{"formula": "KIn(TeO3)2", "sg": "Pnma", "case": "based on the r2SCAN crystal structure", "xc": "HSE06", "calculated least direct gap [eV]": 4.11}
{"formula": "paraelectric SbSI", "xc": "r2SCANh", "calculated least direct gap [eV]": 2.55, "observed": "smallest direct gap 1.88 eV (paraelectric, along c, 298 K, E parallel to c, absorption edge)"}
{"formula": "Sr2CuO2Br2", "sg": "I4/mmm", "xc": "HSE06+D3", "calculated least direct gap [eV]": 3.32}
{"formula": "Sb2O3", "sg": "Fd-3m", "xc": "HSE06", "calculated least direct gap [eV]": 4.65, "observed": "Sb2O3 (Pccn): band gap 3.32 eV (powder, UV-Vis diffuse reflectance)"}
{"formula": "Cs2CdSn3Se8", "sg": "P212121", "xc": "PBEsol", "calculated least direct gap [eV]": 1.07, "observed": "band gap 2.16 eV (orthorhombic)"}
{"formula": "Li2In2GeS6", "sg": "Cc", "case": "based on the r2SCAN crystal structure", "xc": "HSE06", "calculated least direct gap [eV]": 3.13, "observed": "band gap 3.45 eV"}
{"formula": "CeRu4P12", "sg": "Im-3", "case": "on the r2SCAN structure", "xc": "r2SCAN0", "calculated least direct gap [eV]": 0.83, "observed": "optical gap 0.2 eV (filled skutterudite, optical)"}
{"formula": "CsBa2SnS4Cl", "sg": "P21/c", "xc": "r2SCAN+rVV10, corrected for spin-orbit coupling", "calculated least direct gap [eV]": 3.12}
{"formula": "BaMnO3", "sg": "P63mc", "xc": "rVV10", "calculated least direct gap [eV]": 1.97}
{"formula": "SrB4O7", "sg": "Pmn21", "xc": "vdW-DF3-opt2", "calculated least direct gap [eV]": 7.62}
{"formula": "half-Heusler DyNiSb", "case": "based on the r2SCAN crystal structure", "xc": "LAK", "remark": "4f levels left out", "calculated least direct gap [eV]": 1.39}
{"formula": "La4InSbS9", "sg": "P41212", "case": "based on the r2SCAN crystal structure", "xc": "HSE06 with spin-orbit coupling", "calculated least direct gap [eV]": 3.15, "observed": "optical gap 2.07 eV"}